r²SCAN+rVV10 gives LaBiRuO5 (space group P-1, #2) (spin-paired calculation) a density ρ of 8.05 g cm⁻³, a cohesive energy of the solid of 5.53 eV/atom and an electronic DOS g(EF) of 0.153 per eV per atom.
DFT-r2SCAN gives Sr3MoTe5 (space group P21/m, #11) an average volume per atom of 34.4 Å³ per atom.
r²SCAN+U predicts that NaMnMoO4F (space group C2/c, #15) has an incompressibility of 59 GPa.
DFT-r2SCAN gives KAl2TaO6 (space group Pna21, #33) (spin-paired calculation) an average volume per atom of 12.8 Å³ per atom.
r²SCAN+U predicts that RuVF6 (space group P-1) has a computed E_gap of 0.63 eV.
r²SCAN+U+rVV10 predicts that CdCl2-type CoCl2 (space group R-3m) has a maximum magnetic moment on an individual atom of 2.67 μ_B, a saturation magnetic polarisation Js of 0.00 T and a magnetic energy difference ΔE = E_other − EFM (lowest-energy other order) of -1 meV per magnetic atom. When it is measured, the ordered moment is 3 μB (for Co, by neutron diffraction).
DFT-r2SCAN gives SrCuSb2O5 (space group P-3) a formation energy from the elements of -1.75 eV/atom.
DFT-r2SCAN gives LiBe4H3(BH4)6(110) surface (space group P-4, #81) a surface energy of 0.10 J m⁻².
r²SCAN+rVV10 predicts that NiPt2CuGe4 (space group P2/m, #10) has an average volume per atom of 15.7 Å³ per atom.
r²SCAN+rVV10 gives FeCrTe5 (space group P21/c, #14) a magnetization M of 0.00 Bohr magnetons per atom.
DFT-r2SCAN gives CaNiAu5As3 (space group Cmc21, #36) an average volume per atom of 19.0 Å³ per atom.
r²SCAN+rVV10 gives GeNCl (space group Pca21, #29) (spin-paired calculation) a formation energy from the elements of -0.62 eV/atom.
DFT-r2SCAN gives Ti5NiN (space group C2/m, #12) an average volume per atom of 14.0 Å³ per atom.
r²SCAN+rVV10 gives AlGeBi (space group P2/m) an average volume per atom of 26.1 Å³ per atom.
DFT-r2SCAN gives Ba2Mg3O5 (space group Pmmn, #59) an average volume per atom of 14.3 Å³ per atom.
r²SCAN+rVV10 gives Fr3KPt2BiSb3(10-1) surface (space group P21/m, #11) a surface energy of 0.27 J m⁻².
DFT-r2SCAN predicts that Mn2BN (space group P-6m2, #187) has a direction-averaged CLTE at 300 K (full QHA with r2SCAN) of 6.4 ppm/°C and a percentage of the positive CTE contribution offset by negative-Grüneisen modes at 300 K (r2SCAN) of 0.00 %.
DFT-r2SCAN gives MnCrN2 (space group P4/mmm) a maximum magnetic moment on an individual atom of 3.33 μ_B, a saturation magnetic polarisation Js of 0.00 T, an absolute DOS spin polarization at EF of 0.00 % and a magnetic energy difference ΔE = E_other − EFM (lowest-energy other order) of -132.8 meV per magnetic atom.
spin-polarised G₀W₀@HSE06 gives NaNiCoVO6 (space group C2, #5) (start: HSE06) an E(lowest unoccupied d) − E_CBM (G₀W₀/HSE06) of 0.00 eV.
r²SCAN+rVV10 gives BiCuO2 (space group R-3m, #166) a magnetization M of 0.00 Bohr magnetons per atom.
DFT-r2SCAN predicts that W2MoN5 (space group P63/mmc, #194) (remark: the magnetic order is undecided) has a magnetization M of 0.00 Bohr magnetons per atom.
r²SCAN+U predicts that La5Cr5O14 (space group C2/c, #15) has a density ρ of 6.69 g cm⁻³ and a formation energy with respect to competing phases of 48 meV atom⁻¹.
r²SCAN+rVV10 gives Zr3O5(O2) (space group P21/m, #11) a computed smallest valence-to-conduction band separation at the same k-point of 3.99 eV.
derived from G₀W₀@HSE06 predicts that CsGa3Te8Cl12 (space group P1, #1) (start: HSE06) has an Eg(G0W0) − Eg(HSE06) of 0.73 eV.
DFT-r2SCAN gives Li2Hf2IrPtAlSn(010) surface (space group Cc, #9) a vacuum work function of 3.37 eV.
DFT-r2SCAN gives SrLa (space group P-3, #147) an average volume per atom of 47.6 Å³ per atom.
DFT-r2SCAN gives Cr2Ge (space group Pmmn) an average volume per atom of 15.0 Å³ per atom.
r²SCAN+U gives Cu2ZnMn(AsO4)2 (space group Pmma, #51) a rigidity modulus of 44 GPa and a tensile modulus of 119 GPa.
DFT-r2SCAN gives NaCaBi(110) surface (space group P4/nmm, #129) a surface energy of 0.43 J m⁻².
r²SCAN+rVV10 predicts that Pr6CoBr10 (space group P-1, #2) has an incompressibility of 19 GPa.
DFT-r2SCAN gives SrY2S4 (space group C2/m, #12) a magnetization M of 0.00 Bohr magnetons per atom.
r²SCAN+rVV10 gives AgHf2Se4 (space group C2/c) an average volume per atom of 24.1 Å³ per atom.